DFT results

## 4H-zinc monosulfide [P6₃mc]
GGA-PBEsol results
remark: without LO-TO splitting
maximum zone-center phonon frequency (no LO-TO splitting): 337 cm⁻¹
experimental value: ZnS (F-43m): highest zone-centre phonon = 278 cm⁻¹ (at 16 K, by Raman scattering)

## 1T-hafnium(IV) sulfide, ε_biax = -3% in the (0001) plane, all other strains zero
DFT-LDA results
remark: without LO-TO splitting
maximum zone-center phonon frequency (no LO-TO splitting): 360 cm⁻¹
experimental value: unstrained HfS2 (1T, P-3m1): highest zone-centre phonon = 337.4 cm⁻¹ (single crystal, 300 K, Raman scattering)

## SnTiSSe₃, sheet
PET-OMAD-S (machine-learned potential) results
remark: without LO-TO splitting
maximum zone-center phonon frequency (no LO-TO splitting): 322 cm⁻¹

## MoNi [R-3m]
EAM (force field) results
remark: without LO-TO splitting
maximum zone-center phonon frequency (no LO-TO splitting): 242 cm⁻¹

## hafnium germanate (HfGeO₄) [Pnc2]
MACE-MPA-0 (machine-learned potential) results
remark: doubtful: it relaxed to a cell whose proportions differ from the given one's by over 8%; without LO-TO splitting
maximum zone-center phonon frequency (no LO-TO splitting): 757 cm⁻¹

## B2 CdCa [Pm-3m]
PET-OMat-S (machine-learned potential) results
remark: without LO-TO splitting
maximum zone-center phonon frequency (no LO-TO splitting): 139 cm⁻¹

## ordered Sn₀.₅Ge₀.₂₅Si₀.₂₅ [P-4m2], (001)-plane biaxial strain: -1%
GGA-PBEsol results
remark: doubtful: the k-mesh, or the interpolation on it, may be too coarse; without LO-TO splitting
maximum zone-center phonon frequency (no LO-TO splitting): 331 cm⁻¹

## GaLuO₃ [P3m1], (0001)-plane biaxial strain: -3.6%
GGA-PBEsol results
remark: without LO-TO splitting
maximum zone-center phonon frequency (no LO-TO splitting): 715 cm⁻¹

## AlB2-type hafnium diboride
MACE-MPA-0 (machine-learned potential) results
remark: without LO-TO splitting
maximum zone-center phonon frequency (no LO-TO splitting): 720 cm⁻¹

## Mn₃B [Cmcm]
MACE-MPA-0 (machine-learned potential) results
remark: without LO-TO splitting
maximum zone-center phonon frequency (no LO-TO splitting): 520 cm⁻¹

## wurtzite gallium mononitride [P6₃mc]
GGA-PBE results
remark: without LO-TO splitting
maximum zone-center phonon frequency (no LO-TO splitting): 653 cm⁻¹
experimental value: highest zone-centre phonon = 692 cm⁻¹ (300 K, inelastic x-ray scattering)

## B₄PN₃ [P-43m]
GGA-PBEsol results
remark: without LO-TO splitting
maximum zone-center phonon frequency (no LO-TO splitting): 1160 cm⁻¹

## Al4SbAs3 [P-43m], +1.5% biaxial strain in the (001) plane
MACE-MPA-0+D3(BJ) (machine-learned potential) results
remark: without LO-TO splitting
maximum zone-center phonon frequency (no LO-TO splitting): 335 cm⁻¹

## C11b niobium disilicide [I4/mmm]
optB88-vdW results
remark: without LO-TO splitting
maximum zone-center phonon frequency (no LO-TO splitting): 314 cm⁻¹

## GaIn₂PSb₂ [P3m1]
PW91 results
remark: without LO-TO splitting
maximum zone-center phonon frequency (no LO-TO splitting): 287 cm⁻¹

## CrNbS4 [P-6m2], at 8 GPa
rVV10 results
remark: doubtful; without LO-TO splitting
maximum zone-center phonon frequency (no LO-TO splitting): 456 cm⁻¹